Calculated properties

fluorite-type PtAl2 (Fm-3m, cubic)
functional: GGA-PBEsol
mean atomic volume: 17.1 Å³/atom
expt.: volume 17.20 Å³/atom (diffraction)

zinc-blende InP (F-43m, cubic), -1% uniaxial strain along [111]
functional: PBE+D3(BJ)
mean atomic volume: 25.3 Å³/atom
expt.: unstrained InP (F-43m): volume 25.03 Å³/atom (diffraction)

ordered Cd0.5Zn0.5 (Fd-3m, cubic)
functional: GGA-PBE
mean atomic volume: 18.9 Å³/atom

hexagonal diamond Si (P63/mmc), -3% biaxial strain in the (10-10) plane
functional: GGA-PBEsol
mean atomic volume: 19.2 Å³/atom
expt.: unstrained Si (Fd-3m): volume 20.02 Å³/atom (298 K, diffraction)

AgAl (I41/amd, tetragonal)
functional: DFT-LDA
mean atomic volume: 15.8 Å³/atom
expt.: AgAl (R-3m): volume 17.18 Å³/atom (diffraction)

HfWNb2N4 (P-6m2, hexagonal)
functional: r2SCAN meta-GGA
mean atomic volume: 10.7 Å³/atom

rock-salt CaO
functional: TPSS
mean atomic volume: 14.0 Å³/atom
expt.: volume 13.92 Å³/atom (300 K, diffraction)

beta-AgI (P63mc, hexagonal), at 1 GPa
functional: GFN1-xTB (tight binding)
mean atomic volume: 35.2 Å³/atom
expt.: AgI (P63mc) at ambient pressure: volume 34.03 Å³/atom (diffraction)

PdS (P42/mmc)
functional: PET-OMAD-S (machine-learned potential)
mean atomic volume: 18.3 Å³/atom
expt.: PdS (P42/m): volume 17.07 Å³/atom (diffraction)

rock-salt MgS (Fm-3m)
functional: r2SCAN meta-GGA
mean atomic volume: 17.5 Å³/atom
expt.: volume 17.61 Å³/atom (diffraction)

rock-salt RbBr (Fm-3m)
functional: GGA-PBEsol
mean atomic volume: 40.1 Å³/atom
expt.: volume 40.65 Å³/atom (diffraction)

Os (P63/mmc)
functional: GGA-PBEsol
mean atomic volume: 13.9 Å³/atom
expt.: volume 13.99 Å³/atom (diffraction)

CuAu-I Ga0.5Al0.5As
functional: GGA-PBEsol
mean atomic volume: 22.8 Å³/atom

fcc Ti, at 4 GPa
functional: GGA-PBEsol
mean atomic volume: 16.1 Å³/atom
expt.: Ti (P63/mmc) at ambient pressure: volume 17.66 Å³/atom (diffraction)

rhombohedral KNbO3, at 6 GPa
functional: WC
mean atomic volume: 12.4 Å³/atom
expt.: KNbO3 (P4mm) at ambient pressure: volume 12.98 Å³/atom (diffraction)

NaHF2 (R-3m)
functional: optB88-vdW
mean atomic volume: 12.1 Å³/atom
expt.: volume 11.98 Å³/atom (diffraction)

B4 ZnO, -1% uniaxial strain along [0001]
functional: GGA-PBEsol
mean atomic volume: 11.8 Å³/atom
expt.: unstrained ZnO (P63mc): volume 11.90 Å³/atom (293 K, diffraction)

zinc-blende GaAs (F-43m)
functional: PET-MAD-S 1.6+D3(BJ) (machine-learned potential)
mean atomic volume: 22.4 Å³/atom
expt.: volume 22.59 Å³/atom (diffraction)

Ga2AlP2Sb (P3m1)
functional: GGA-PBEsol
mean atomic volume: 22.9 Å³/atom

Zn2STe (R3m)
functional: GGA-PBEsol
mean atomic volume: 23.5 Å³/atom

rock-salt LiCl (Fm-3m)
functional: GGA-PBE
mean atomic volume: 17.2 Å³/atom
expt.: volume 17.00 Å³/atom (diffraction)

Sc2AlN3 (I4/mmm, tetragonal)
functional: DFT-LDA
mean atomic volume: 10.1 Å³/atom

gamma-TiCu (P4/nmm)
functional: EAM (force field)
mean atomic volume: 14.8 Å³/atom
expt.: volume 14.22 Å³/atom (diffraction)

Ruddlesden-Popper Sr2TiO4 (I4/mmm), -3% biaxial strain in the (001) plane
functional: rigid-ion Morse (force field)
mean atomic volume: 13.4 Å³/atom
expt.: unstrained Sr2TiO4 (I4/mmm): volume 13.58 Å³/atom (diffraction)